Within PBE, Ba2ScNbO6 (barium scandium niobium oxide) (P4/mmm, #123) (remark: doubtful: it includes the strain energy of another functional's geometry) is found to have an enthalpy of formation of -3.07 eV atom⁻¹. Within PBE+D3, PbHgTe2 (R3m) is found to have a volume per atom of 38.5 Å³/atom. Sc3BiO6 (scandium bismuth oxide) (R-3, #148) (R3 order with 12% unlike pairs) was studied in MACE-MPA-0 (machine-learned potential), where its volume per atom equals 13.1 Å³/atom. Within PBE, LaCl3 (P63/m) (on the lattice of LaBr3) is found to have a mean NN distance of 3.002 Å and a ⟨d⟩ from the Cl site to its 11 NNs of 3.464 Å. Within r2SCAN+D3(BJ), Na4SSe (P4/mmm, #123) (-2% biaxial strain in the (001) plane) (remark: without LO-TO splitting) is found to have a maximum zone-center phonon frequency (no LO-TO splitting) of 256 1/cm. Within r2SCAN, VRuSi (F-43m) is found to have a N(E) within ~0.2 eV of EF of 1.508 states/eV per atom and a Fermi-surface average of vF of 2.379 10⁵ m/s. Within PBE+U, Pb2SnTiO6 (lead tin titanium oxide) (P4mm, #99) (remark: doubtful: it includes the strain energy of another functional's geometry) is found to have a ΔE relative to P4/mmm of -36.55 meV per atom. Within GW (G₀W₀@PBE), Ga3AlO6 (gallium aluminum oxide) (Cm, #8) (+3% biaxial strain in the (001) plane) is found to have a computed smallest direct gap of 4.242 eV. Measurements on Al0.5Ga1.5O3 (alloy, monoclinic beta, C2/m) find a band gap of 5.15 eV (film, XPS energy loss onset). SnSi5C6 (Cm, #8) was studied in HSE06@PBE, where its computed smallest direct gap equals 2.101 eV. Within PBEsol, intermetallic GdFe5 (P6/mmm, #191) is found to have a volume per atom of 13.5 Å³/atom. As measured, GdFe5 (P6/mmm) has a volume of 14.36 Å³/atom (diffraction). cubic BaTiO3 (Pm-3m, #221) (+4.5% uniaxial strain along [001]) was studied in PBE+U, where its elastic strain energy equals 16.26 meV per atom and its uniaxial stress (tension positive) equals 8.474 GPa. AgCu2Br3 (silver copper bromide) (I-4m2, #119) was studied in GFN1-xTB (tight binding), where its computed bandgap equals 2.01 eV. Within PBE+D3(BJ), AlP3N4 (Pmm2, #25) is found to have an enthalpy of formation of 0.19 eV atom⁻¹. CuSbSe2 (R3m, #160) (at 0.5 GPa) was studied in MACE-MPA-0 (machine-learned potential), where its volume per atom equals 26.5 Å³/atom. intermetallic Co3Fe (Pm-3m, #221) was studied in PBEsol (remark: doubtful), where its Fermi-surface average of vF equals 2.929 10⁵ m/s. Within r2SCAN, SrZrO2 (strontium zirconium oxide) (R3m, #160) is found to have a unit-cell edge length a of 3.654 Å, a lattice parameter c of 19.92 Å, a ρ_calc of 4.561 g/cm³ and a mean NN distance of 2.144 Å.